DFT results

1. Zn$_2$PSe$_2$S (C2/m): HSE calculated E$_g$ (direct) 1.72 eV, D$_{calc}$ 3.86 g/cm^3
2. (CH4)3(S6) (R3): HSE calculated E$_g$ (direct) 3.79 eV
3. Pb$_2$ThO$_4$ (R-3m): r²SCAN calculated E$_g$ (direct) 2.89 eV
4. CoTi$_4$(PO$_4$)$_6$ (R-3): r²SCAN+U calculated E$_g$ (direct) 3.15 eV
5. calcium indate (Fd-3m): HSE calculated E$_g$ (direct) 3.58 eV, calculated band gap in the presence of spin-orbit coupling 3.58 eV, D$_{calc}$ 5.57 g/cm^3, energy relative to the most stable decomposition products -21 meV/atom [experiment: CaIn2O4 (Pnma): band gap 3.2 eV (powder, approximate, RuO2-loaded photocatalyst); CaIn2O4 (orthorhombic, Pnma): band gap 3.88 eV (powder, diffuse reflectance)]
6. lanthanum niobate (P2$_1$/c): r²SCAN+rVV10 calculated E$_g$ (direct) 3.94 eV [experiment: LaNbO4 (C2/c): optical gap 4.35 eV (from a fit that allows for excitons, at an unstated temperature, by diffuse reflectance, on a powder)]
7. ReTeSeCl$_4$ (I-4): HSE06+D3 calculated E$_g$ (direct) 3.25 eV, calculated band gap in the presence of spin-orbit coupling 2.96 eV, D$_{calc}$ 4.76 g/cm^3, energy relative to the most stable decomposition products -10 meV/atom
8. Li$_3$In$_4$N$_4$ (R3m): HSE calculated E$_g$ (direct) 1.15 eV